Measurements on Cu2Se (F-43m) find a volume of 16.60 Å³/atom (diffraction).
Q: What does r²SCAN+rVV10 give for Cu$_{2}$Se (space group C2/m)?
A: The V/N is 16 Å^3/atom.